Calculated properties

| formula | space group | case | method | remark | result | experiment |
|---|---|---|---|---|---|---|
| InAlAsSb | P-4m2 | - | PBEsol+D3(BJ) | - | calculated band-gap energy 0.19 eV | - |
| hafnium zirconate (HfZrO4) | R-3m | - | PBE0@PBE | - | calculated band-gap energy 6.18 eV | - |
| cupric telluride (CuTe) | - | 2D sheet, +0.5% biaxial strain in its plane | DFT (PBE) | - | density of states within about 0.2 eV of the Fermi energy 0.325 states/eV per atom | - |
| Tl2ClBr | P4/mmm | - | MACE-MPA-0 (machine-learned potential) | - | cell volume per atom 31.7 Å^3/atom | - |
| GaB3N2P2 | Pmm2 | - | rVV10 | - | lattice parameter along the a axis 3.075 angstrom; b lattice parameter 6.802 angstrom; c-axis length 5.374 angstrom; crystal density 2.838 g cm⁻³; mean nearest-neighbour distance 1.621 angstrom; shortest P–X distance (X in the first shell) 1.802 angstrom | - |
| GeSiC2 | P-6m2 | +0.5% uniaxial strain along [0001] | PBE+D3(BJ) | - | direction-averaged hole mass mh (harmonic mean) 0.524 mₑ | - |
| Cr2Te3 | P-31c | +3% biaxial strain in the (0001) plane | DFT (PBEsol) | - | cell volume per atom 24.4 Å^3/atom | unstrained Cr2Te3 (P-31c): volume 24.27 Å³/atom (diffraction) |
| HfTiS4 | P21/m | - | DFT (PBEsol) | without LO-TO splitting | highest phonon wavenumber at q = 0 (without LO–TO splitting) 357 cm-1 | - |